Calculated properties

Task: estimate the HSE06+D3 result for tellurium disulfide (space group R-3m, No. 166) (+3.6% strain applied along the [11-20] axis).
Answer: c lattice constant 18.27 angstrom, theoretical density 4.137 g/cm^3, mean nearest-neighbor separation 2.651 angstrom, shortest S–X distance (X in the first shell) 2.651 angstrom, distance from S to its farthest first-shell neighbor 2.672 angstrom and average transverse strain -0.975 %

Task: estimate the r²SCAN result for Al4AsSb3 (space group P-4m2, No. 115) (+1% strain applied along the [100] axis).
Answer: c lattice constant 12.04 angstrom, theoretical density 4.075 g/cm^3, mean nearest-neighbor separation 2.610 angstrom, shortest Sb–X distance (X in the first shell) 2.656 angstrom, distance from Sb to its farthest first-shell neighbor 2.666 angstrom and average transverse strain -0.247 %

Task: estimate the r²SCAN result for Sn2F3Cl (space group Cmcm, No. 63) (remark: doubtful: two programs disagree under PBEsol).
Answer: c lattice constant 8.774 angstrom and average Cl-site bond length (15 nearest neighbors) 3.588 angstrom

Task: estimate the r²SCAN result for stannite copper cadmium tin sulfide (+1.2% strain applied along the [100] axis).
Answer: c lattice constant 10.83 angstrom, theoretical density 4.754 g/cm^3, mean nearest-neighbor separation 2.358 angstrom, shortest Cd–X distance (X in the first shell) 2.547 angstrom, distance from Cd to its farthest first-shell neighbor 2.547 angstrom and average transverse strain -0.483 %
Experiment gives unstrained Cu2CdSnS4 (I-42m) a = 5.586, c = 10.83 Å (298 K). Experiment gives unstrained Cu2CdSnS4 (tetragonal, I-42m) a density of 4.766 g/cm³ (X-ray density).

Task: estimate the r²SCAN result for Rb2PtF4Cl2 (space group I4/mmm) (remark: doubtful: two programs disagree under PBEsol).
Answer: c lattice constant 8.210 angstrom

Task: estimate the HSE06 result for high-temperature tetragonal niobium oxyphosphate (-0.8% (100) biaxial strain).
Answer: c lattice constant 4.121 angstrom, theoretical density 4.005 g/cm^3, mean nearest-neighbor separation 1.585 angstrom, shortest Nb–X distance (X in the first shell) 1.737 angstrom, distance from Nb to its farthest first-shell neighbor 1.986 angstrom and out-of-plane strain normal to (100) 0.298 %

Q: What does r²SCAN give for lithium niobite (LiNbO2) (+1% (10-10) biaxial strain)?
A: The c lattice constant is 10.54 angstrom, the theoretical density is 5.655 g/cm^3, the mean nearest-neighbor separation is 2.119 angstrom, the shortest Li–X distance (X in the first shell) is 2.114 angstrom, the distance from Li to its farthest first-shell neighbor is 2.140 angstrom and the out-of-plane strain normal to (10-10) is -0.355 %.
In experiments on unstrained LiNbO2 (P63/mmc), a = 2.9, c = 10.46 Å (experimental value quoted from earlier work).

Task: estimate the r²SCAN result for In5AlAs3Bi3 (space group P3m1, No. 156) (-2% strain applied along the [11-20] axis) (remark: doubtful: two programs disagree under PBEsol).
Answer: c lattice constant 22.18 angstrom

Task: estimate the HSE06 result for corundum-type indium sulfide (+0.5% (10-10) biaxial strain).
Answer: c lattice constant 17.75 angstrom, theoretical density 4.865 g/cm^3, mean nearest-neighbor separation 2.561 angstrom, shortest In–X distance (X in the first shell) 2.559 angstrom, distance from In to its farthest first-shell neighbor 2.719 angstrom and out-of-plane strain normal to (10-10) -0.485 %
As measured, unstrained In2S3 (R-3c) has a = 6.561, c = 17.57 Å (diffraction). As measured, unstrained In2S3 (β, I41/amd) has a density of 4.61 g/cm³.

Q: What does r²SCAN give for 2H-barium nickelate (space group P6_3/mmc, No. 194) (-1.5% (10-10) biaxial strain)?
A: The c lattice constant is 4.707 angstrom, the theoretical density is 6.265 g/cm^3, the mean nearest-neighbor separation is 2.046 angstrom, the shortest Ba–X distance (X in the first shell) is 2.790 angstrom, the distance from Ba to its farthest first-shell neighbor is 2.993 angstrom and the out-of-plane strain normal to (10-10) is 0.933 %.
As measured, unstrained BaNiO3 (hexagonal, P63/mmc) has c = 4.832 Å (powder).

Q: What does r²SCAN give for SrHg3Ga (space group I4mm, No. 107) (-0.75% strain applied along the [100] axis)?
A: The c lattice constant is 11.45 angstrom, the theoretical density is 9.952 g/cm^3, the mean nearest-neighbor separation is 2.830 angstrom, the shortest Sr–X distance (X in the first shell) is 3.526 angstrom, the distance from Sr to its farthest first-shell neighbor is 3.789 angstrom and the average transverse strain is 0.218 %.

Task: estimate the PBEsol result for CaSn2S3 (space group I4/mmm, No. 139) (+1.5% strain applied along the [100] axis).
Answer: c lattice constant 17.20 angstrom, theoretical density 4.390 g/cm^3, mean nearest-neighbor separation 2.824 angstrom, shortest Ca–X distance (X in the first shell) 2.814 angstrom, distance from Ca to its farthest first-shell neighbor 2.867 angstrom and average transverse strain -0.442 %

Task: estimate the r²SCAN result for aluminum monoxycarbide (space group I-42d, No. 122) (-1% strain applied along the [100] axis).
Answer: c lattice constant 9.189 angstrom, theoretical density 3.061 g/cm^3, mean nearest-neighbor separation 1.920 angstrom, shortest Al–X distance (X in the first shell) 1.907 angstrom, distance from Al to its farthest first-shell neighbor 1.964 angstrom and average transverse strain 0.396 %
Experiment gives unstrained Al2CO (wurtzite, P63mc) a density of 3.09 g/cm³ (X-ray density).

Task: estimate the r²SCAN+D3(BJ) result for gray arsenic (-3% strain applied along the [11-20] axis) (remark: doubtful).
Answer: c lattice constant 10.97 angstrom, distance from As to its farthest first-shell neighbor 2.527 angstrom and average transverse strain 2.044 %
In experiments on unstrained As (R-3m), a = 3.76, c = 10.555 Å (powder, 298 K).

Q: What does r²SCAN give for GaBP2 (space group P-4m2, No. 115) (+0.8% strain applied along the [100] axis)?
A: The c lattice constant is 5.132 angstrom, the theoretical density is 3.761 g/cm^3, the mean nearest-neighbor separation is 2.116 angstrom, the shortest P–X distance (X in the first shell) is 2.053 angstrom, the distance from P to its farthest first-shell neighbor is 2.297 angstrom and the average transverse strain is -0.134 %.

Q: What does r²SCAN give for SnSiO4 (space group I-4, No. 82) (2.5 GPa) (remark: doubtful)?
A: The c lattice constant is 7.729 angstrom.

Q: What does r²SCAN give for RbAgTiF6 (space group P312, No. 149) (remark: doubtful: two programs disagree under PBEsol)?
A: The c lattice constant is 5.478 angstrom.

Task: estimate the r²SCAN result for Rb2InBiCl6 (space group R3, No. 146) (remark: doubtful: two programs disagree under PBEsol).
Answer: c lattice constant 19.30 angstrom

Task: estimate the r²SCAN result for infinite-layer SrCuO2 (space group P4/mmm) (+2.25% uniaxial strain along [100]).
Answer: c lattice constant 3.440 angstrom, theoretical density 5.723 g/cm^3, mean nearest-neighbor separation 2.114 angstrom, shortest Cu–X distance (X in the first shell) 1.934 angstrom, distance from Cu to its farthest first-shell neighbor 1.997 angstrom and average transverse strain -0.614 %
Experiment gives unstrained SrCuO2 (Cmcm) a density of 5.32 g/cm³ (single crystal, X-ray density). Experiment gives unstrained SrCuO2 (P4/mmm) a = 3.926, c = 3.432 Å (powder).

Q: What does PBEsol give for BaIn2PbCl6 (space group R3, No. 146) (remark: doubtful)?
A: The c lattice constant is 19.02 angstrom.

Task: estimate the r²SCAN result for CaSr3S4 (space group P4/mmm) (+3% biaxial strain in the (100) plane).
Answer: c lattice constant 12.27 angstrom, theoretical density 3.234 g/cm^3, mean nearest-neighbor separation 2.996 angstrom, shortest Sr–X distance (X in the first shell) 3.005 angstrom, distance from Sr to its farthest first-shell neighbor 3.156 angstrom and out-of-plane strain normal to (100) -1.724 %

Q: What does r²SCAN give for iridium oxide (space group P4_2/mnm, No. 136) (+2% strain applied along the [100] axis)?
A: The c lattice constant is 3.158 angstrom, the theoretical density is 11.67 g/cm^3, the mean nearest-neighbor separation is 1.962 angstrom, the shortest O–X distance (X in the first shell) is 1.962 angstrom, the distance from O to its farthest first-shell neighbor is 1.994 angstrom and the average transverse strain is -0.864 %.
Experimentally, unstrained IrO2 (tetragonal, P42/mnm) has a = 4.498, c = 3.154 Å and a density of 11.66 g/cm³.

Task: estimate the r²SCAN+D3(BJ) result for aluminum monoselenide (space group C2/m, No. 12) (remark: doubtful).
Answer: c lattice constant 5.729 angstrom

Q: What does HSE06 give for CsRbSn2O3 (space group R-3m, No. 166) (-0.8% (10-10) biaxial strain)?
A: The c lattice constant is 16.20 angstrom, the theoretical density is 4.751 g/cm^3, the mean nearest-neighbor separation is 2.358 angstrom, the shortest Sn–X distance (X in the first shell) is 2.044 angstrom, the distance from Sn to its farthest first-shell neighbor is 2.050 angstrom and the out-of-plane strain normal to (10-10) is 0.273 %.

Task: estimate the r²SCAN result for zirconia (space group P4_2/nmc, No. 137) (-1% (100) biaxial strain).
Answer: c lattice constant 5.173 angstrom, theoretical density 6.106 g/cm^3, mean nearest-neighbor separation 2.076 angstrom, shortest Zr–X distance (X in the first shell) 2.071 angstrom, distance from Zr to its farthest first-shell neighbor 2.088 angstrom and out-of-plane strain normal to (100) 0.783 %
Measurements on unstrained ZrO2 (tetragonal, P42/nmc) find a = 3.599, c = 5.193 Å (powder, XRD Le Bail refinement) and a density of 6.1 g/cm³ (theoretical density).

Q: What does HSE06 give for cassiterite (tin dioxide) (+3% (100) biaxial strain)?
A: The c lattice constant is 3.284 angstrom, the theoretical density is 6.798 g/cm^3, the mean nearest-neighbor separation is 2.059 angstrom, the shortest O–X distance (X in the first shell) is 2.059 angstrom, the distance from O to its farthest first-shell neighbor is 2.090 angstrom and the out-of-plane strain normal to (100) is -3.748 %.
In the lab, unstrained SnO2 (rutile, P42/mnm) shows a = 4.74, c = 3.19 Å and a density of 6.85 g/cm³.

Task: estimate the r²SCAN+D3(BJ) result for Bi2Te3-type indium(III) telluride (+1.5% strain applied along the [11-20] axis).
Answer: c lattice constant 29.23 angstrom, theoretical density 6.554 g/cm^3, mean nearest-neighbor separation 2.924 angstrom, shortest Te–X distance (X in the first shell) 2.874 angstrom, distance from Te to its farthest first-shell neighbor 3.166 angstrom and average transverse strain -0.532 %
When In2Te3 (tetradymite type, R-3m) is measured, a = 4.27, c = 29.65 Å (high-pressure phase). When unstrained In2Te3 (fcc, F-43m) is measured, the density is 5.78 g/cm³.

Q: What does r²SCAN give for LiCdSeCl (space group R3m) (remark: doubtful: two programs disagree under PBEsol)?
A: The c lattice constant is 20.00 angstrom.

Q: What does HSE06 give for K2TlAsCl6 (space group R3) (+1.6% biaxial strain in the (11-20) plane)?
A: The c lattice constant is 19.82 angstrom, the theoretical density is 2.880 g/cm^3, the mean nearest-neighbor separation is 2.687 angstrom, the shortest As–X distance (X in the first shell) is 2.435 angstrom and the distance from As to its farthest first-shell neighbor is 2.602 angstrom.

Q: What does r²SCAN give for MgZnSSe (space group R3m, No. 160) (-1.6% (10-10) biaxial strain)?
A: The c lattice constant is 19.29 angstrom, the theoretical density is 3.736 g/cm^3, the mean nearest-neighbor separation is 2.380 angstrom, the shortest Zn–X distance (X in the first shell) is 2.324 angstrom, the distance from Zn to its farthest first-shell neighbor is 2.458 angstrom and the out-of-plane strain normal to (10-10) is 1.428 %.

Task: estimate the r²SCAN result for LiLa2CuO2S2 (space group P-4m2, No. 115) (-0.8% (100) biaxial strain).
Answer: c lattice constant 8.492 angstrom, theoretical density 5.455 g/cm^3, mean nearest-neighbor separation 2.370 angstrom, shortest O–X distance (X in the first shell) 2.350 angstrom, distance from O to its farthest first-shell neighbor 2.366 angstrom and out-of-plane strain normal to (100) 0.444 %

Q: What does PBEsol give for lithium hexafluoroarsenate (space group R-3, No. 148)?
A: The c lattice constant is 13.19 angstrom, the theoretical density is 3.318 g/cm^3 and the mean nearest-neighbor separation is 1.804 angstrom.
Experimentally, it has a = 5.016, c = 13.028 Å (powder XRD).